compound	space group	case	experiment	method	remark	result
TiS2	P-3m1	+1.5% biaxial strain in the (0001) plane	-	LDA (VWN)	-	⟨vF⟩ 3.185 10⁵ m/s
Ta3Ti2C3Si2	#160	-	-	PET-OMAD-S (machine-learned potential)	-	lowest optical phonon frequency at Γ (imaginary shown as negative) 23.65 cm⁻¹
IrIn6Si2O8	Fm-3m	-1.2% biaxial strain in the (001) plane	-	PBE	-	strain-induced change in total energy 1.775 meV per atom; average in-plane normal stress (+ tensile, − compressive) -1.332 GPa
Li2NiMn3O8	#166	-0.5% (0001) biaxial strain	-	LDA+U	not the ground state; doubtful: it includes the strain energy of another functional's geometry	strain-induced change in total energy -2.218 meV per atom
RuTi2	#225	-	-	PBEsol	-	ΔEf -0.07 eV/atom
MnTe	#225	-	MnTe (P63/mmc): ordered moment 4.62 μB (single crystal, for Mn, 2 K, single-crystal neutron diffraction)	HSE06	-	maximum local spin moment 4.537 μB
tetragonal BaTiO3	P4mm	-	volume 12.85 Å³/atom (diffraction)	PBEsol	-	volume 12.8 Å³ per atom
Sc2TaNbO8	I-4	-	-	PBEsol	-	mh* (harmonic average over directions) 1.629 m_e
MoSSe	-	two-dimensional structure	-	LDA	doubtful	VBM depth below vacuum 5.72 eV
In6Ga2Se5S3	#6	-2.4% (001) biaxial strain, out-of-plane dimension fixed	-	LDA	-	electron band mass 0.11 m_e
LiNiP2O7	#5	-0.8% (100) biaxial strain	-	HSEsol	-	magnetic moment per atom 0.09 Bohr magnetons per atom
BiNbO4	#65	-	-	r2SCAN	doubtful: it includes the strain energy of another functional's geometry	ΔEf -2.08 eV/atom
Cs2Se	#194	at a pressure of 1 GPa	-	PBE	-	electron band mass 0.28 m_e
Co3Ni2Si10	#12	-	-	PBE	-	ΔEf -0.45 eV/atom
TiTaNbCo9	#38	uniaxial strain ∥ [001]: -4.5%	-	r2SCAN	doubtful: the average over energy may be far from the value at the Fermi level itself, and can even change the other way	DOS near EF (about ±0.4 eV) 0.936 states/eV per atom
VMoO5	-	sheet, +2% uniaxial strain in its plane, at right angles to a shortest lattice vector	-	r2SCAN	-	electron affinity χ 5.51 eV